Simulation summary

AlIn5P6 (Pm), on the lattice of In5AlAs6 / HSE06 hybrid DFT / calculated direct band gap 1.095 eV
SnAl2S (I-42d) / HSE06 hybrid DFT / calculated direct band gap 1.902 eV / hole conductivity effective mass (directional harmonic mean) 1.136 m₀
K4Na2SbBi (P-6m2), -2.4% uniaxial strain along [1-100] / GW (G0W0@HSE06) / calculated direct band gap 0.870 eV
CO2 phase III, at 2 GPa / OFR2 / calculated direct band gap 7.228 eV
KCsS (Pnma), on the lattice of RbKS / DD-PBE0 / calculated direct band gap 4.456 eV
CsRbH2Cl4 (I422), at 1 GPa / DD-PBE0 / calculated direct band gap 8.638 eV
NaScS2 (R-3m), -3% uniaxial strain along [11-20] / GW (G0W0@HSE06) / calculated direct band gap 4.492 eV
C13H6F4O4S (P212121) / HSE06+D3(BJ) / calculated direct band gap 3.763 eV
ZrTiO4 (I41md), at 6 GPa / HSE06 hybrid DFT / calculated direct band gap 4.193 eV; vs measured: ZrTiO4 (alloy, Pbcn) at ambient pressure: band gap = 3.65 eV (diffuse reflectance at room temperature)
ZnBa4O5 (I4) / mBJ / calculated direct band gap 4.076 eV
NaBrF2 (R-3m), -2.4% biaxial strain in the (0001) plane / HSE06 hybrid DFT / calculated direct band gap 3.097 eV / median optical transition energy 11.03 eV / E(ε) − E(0) 3.652 meV atom⁻¹ / average in-plane stress (tensile positive) -1.106 GPa
SrS3 (Aea2), -2.4% biaxial strain in the (001) plane / GLLB-SC / calculated direct band gap 2.409 eV
SnCd3S4 (Pm) / DFT-LDA / calculated direct band gap 1.399 eV
Al5InNAs5 (Pmm2) / HSE06 hybrid DFT / calculated direct band gap 1.359 eV / hole conductivity effective mass (directional harmonic mean) 0.322 m₀
Sc4SnTe7 (P-3m1) / TPSSh / calculated direct band gap 1.264 eV
C6H6N4O2 (P-1) / rVV10 / calculated direct band gap 2.417 eV
wurtzite ZnSe (P63mc), started as wurtzite / DFT (PBEsol) / calculated direct band gap 1.282 eV; vs measured: band gap = 2.8 eV (wurtzite, 0 K, direct)
ordered NaLiMg0.5Zn0.5Te2 (Cm), +3.6% uniaxial strain along [010] / r2SCAN+rVV10 / calculated direct band gap 1.481 eV
Zn5Mg2Se2Te5 (R3m) / r2SCAN meta-GGA / calculated direct band gap 1.061 eV
CuLiK4AsSb (Cm) / WC / calculated direct band gap 1.151 eV
RhSrO6Br (P312) / CAM-B3LYP / calculated direct band gap 6.088 eV
wurtzite ZnO (P63mc), +2.4% biaxial strain in the (10-10) plane / HSE06 hybrid DFT / calculated direct band gap 2.329 eV / hole conductivity effective mass (directional harmonic mean) 0.747 m₀ / E(ε) − E(0) 8.316 meV atom⁻¹ / average in-plane stress (tensile positive) 4.786 GPa; vs measured: unstrained ZnO (P63mc): hole mass = 0.59 m_e (overall value); unstrained ZnO (adamantine, P63mc): band gap = 3.3 eV (300 K)
InSiO3 (P-31m), -3% uniaxial strain along [1-100], other dimensions held / evGW0@r2SCAN / calculated direct band gap 4.958 eV
C18H8N4O2 (C2/m), at 1 GPa / DD-r2SCANH / calculated direct band gap 3.739 eV
CuPS3 (P42/mnm) / HSE06 hybrid DFT / calculated direct band gap 2.557 eV / hole conductivity effective mass (directional harmonic mean) 1.207 m₀; vs measured: band gap = 2.2 eV (298 K, UV-vis diffuse reflectance)
C4H8N2OS (P21/c) / HSE06+D3(BJ) / calculated direct band gap 4.200 eV
Ba3CaAg4Se2Te2F4 (I4mm), +2.4% biaxial strain in the (001) plane / HSE06 hybrid DFT / calculated direct band gap 1.911 eV / E(ε) − E(0) 4.461 meV atom⁻¹ / average in-plane stress (tensile positive) 1.329 GPa
alpha-WO3 (P4/nmm), +2.25% shear strain between [001] and [100] / N12-SX / calculated direct band gap 1.998 eV / E(ε) − E(0) 1.438 meV atom⁻¹ / tangential stress 1.473 GPa; vs measured: unstrained WO3 (P21/c): smallest direct gap = 3.5 eV (direct optical gap, photoelectrochemical)
Ta2BaSe2S4 (Cm), at 1 GPa / GW (G0W0@PBEsol) / calculated direct band gap 2.011 eV
MgSrF4 (I41/a) / optB88-vdW / calculated direct band gap 6.837 eV
AlGeTaO6 (P42nm), +3% uniaxial strain along [001] / r2SCAN0 / calculated direct band gap 4.676 eV
ordered Ga0.2In0.6Al0.2N (R3m), -0.75% uniaxial strain along [11-20] / HSE06 hybrid DFT / calculated direct band gap 1.133 eV / E(ε) − E(0) 0.477 meV atom⁻¹ / σ_uniaxial (tensile > 0) -1.503 GPa